DFT results

At the r²SCAN level, tetragonal InAgF2Cl2 in P4mm (at a pressure of 1 GPa) shows a calculated VBM–CBM gap of 0.0 eV. According to GGA-PBEsol, tetragonal TiWO5 in I4mm (keeping the SnWO5 lattice) has a calculated VBM–CBM gap of 0.7 eV. At the r²SCAN level, CuPt-ordered In2PAs in R3m (biaxially strained by +3% in the (10-10) plane, cell otherwise fixed) (remark: doubtful: the gap is so narrow that the bands may be crossed or inverted) shows a calculated VBM–CBM gap of 0.1 eV. At the GW (G0W0@PBE) level, trigonal ScAlGaN3 in P3m1 shows a calculated VBM–CBM gap of 2.6 eV. According to HSE, zincblende GaSb in F-43m (keeping the AlSb lattice) has a calculated VBM–CBM gap of 0.2 eV. Experiment gives unstrained GaSb (zinc-blende, F-43m) a band gap of 0.68 eV (direct). At the HSE06@PBE level, trigonal W2Mo2S7Se in P3m1 ((0001) biaxial strain, ε = +2%) shows a calculated VBM–CBM gap of 0.7 eV. According to HSEsol, a two-dimensional (2D) nanosheet of BiSb3Te6 (strained +1% along both in-plane axes) has a calculated VBM–CBM gap of 0.9 eV. At the vdW-DF-cx level, InAl2GaP3Sb in P1 shows a calculated VBM–CBM gap of 0.7 eV. At the PBE+D3(BJ) level, 1T-PtSe2 ((0001) biaxial strain, ε = -3%) shows a calculated VBM–CBM gap of 0.0 eV. As measured, PtSe2 (1T, P-3m1) has a band gap of 0.62 eV (film, bilayer, scanning tunneling spectroscopy). At the GGA-PBEsol level, orthorhombic CdZnSnO4 in Pmma (ε_[001] = -1.5%, uniaxial) shows a calculated VBM–CBM gap of 0.5 eV. At the GGA-PBE level, monoclinic Y3ScSi6N8O6 in Cm (ε_[100] = +0.5%, uniaxial) shows a calculated VBM–CBM gap of 2.7 eV. According to DFT-LDA, 1T-NbSe2 in P-3m1 ((0001) biaxial strain, ε = -2%) has a calculated VBM–CBM gap of 0.0 eV. Measurements on unstrained NbSe2 (P63/mmc) find a band gap of 0 eV (a metal, no gap).